{"formula": "Zn2SiO4", "sg": "#70", "xc": "r2SCAN meta-GGA", "volume per atom [Å^3/atom]": 10.6, "observed": "Zn2SiO4 (R-3): volume = 12.42 Å³/atom (diffraction)"}
{"formula": "La4CON2", "sg": "#166", "xc": "r2SCAN meta-GGA", "volume per atom [Å^3/atom]": 19.1}
{"formula": "Cs2NiO4", "sg": "#62", "xc": "r²SCAN+U", "volume per atom [Å^3/atom]": 20.7}
{"formula": "Ag2TiMoO6", "sg": "#146", "xc": "r²SCAN+U", "volume per atom [Å^3/atom]": 11.7}
{"formula": "Sc5Si9", "sg": "#38", "xc": "GGA-PBEsol", "volume per atom [Å^3/atom]": 16.4}
{"formula": "ScZrAsTe", "sg": "#160", "xc": "r²SCAN+rVV10", "volume per atom [Å^3/atom]": 22.2}
{"formula": "TiGeTe", "sg": "#129", "xc": "optB86b-vdW", "volume per atom [Å^3/atom]": 19.8}
{"formula": "CdZnSb3As", "sg": "#76", "xc": "r2SCAN meta-GGA", "volume per atom [Å^3/atom]": 31.2}
{"formula": "CaBi5", "sg": "#164", "xc": "r2SCAN meta-GGA", "volume per atom [Å^3/atom]": 31.0}
{"formula": "Ti3Ta7", "sg": "P2/m", "xc": "GGA-PBEsol", "volume per atom [Å^3/atom]": 17.4}
{"formula": "InGa5N6", "sg": "#31", "xc": "HSE06 hybrid DFT", "volume per atom [Å^3/atom]": 12.0}
{"formula": "Tl3SbS3", "sg": "#160", "xc": "r²SCAN+rVV10", "volume per atom [Å^3/atom]": 27.6}
{"formula": "LiPdH3", "sg": "#167", "xc": "r2SCAN meta-GGA", "volume per atom [Å^3/atom]": 8.4}
{"formula": "Ti16Co13", "sg": "#217", "xc": "r2SCAN meta-GGA", "volume per atom [Å^3/atom]": 13.6}
{"formula": "IrSbAs", "sg": "#14", "xc": "r²SCAN+rVV10", "volume per atom [Å^3/atom]": 19.8}
{"formula": "BiScS3", "sg": "Pnma", "xc": "r²SCANh", "volume per atom [Å^3/atom]": 22.5}
{"formula": "Pt2Bi3Sb", "sg": "#148", "xc": "r2SCAN meta-GGA", "volume per atom [Å^3/atom]": 25.1}
{"formula": "Bi4Ti4O13Se", "sg": "#82", "xc": "r²SCAN+rVV10", "volume per atom [Å^3/atom]": 14.2}
{"formula": "Sr5Ge2N6", "sg": "#12", "xc": "r2SCAN meta-GGA", "volume per atom [Å^3/atom]": 17.7}
{"formula": "Ag2CdSiTe2Se2", "sg": "#5", "xc": "r²SCAN+rVV10", "volume per atom [Å^3/atom]": 27.9}
{"formula": "BaNiO3", "sg": "#62", "xc": "HSE06 hybrid DFT", "volume per atom [Å^3/atom]": 13.3, "observed": "BaNiO3 (P63mc): volume = 13.20 Å³/atom (diffraction)"}
{"formula": "Ti3Co2Cu2Sb4", "sg": "#115", "xc": "r2SCAN meta-GGA", "volume per atom [Å^3/atom]": 18.5}
{"formula": "Cs2Li2SnO4", "sg": "P-1", "xc": "HSE06 hybrid DFT", "volume per atom [Å^3/atom]": 18.4}
{"formula": "NdWN3", "sg": "#33", "xc": "r2SCAN meta-GGA", "volume per atom [Å^3/atom]": 12.6}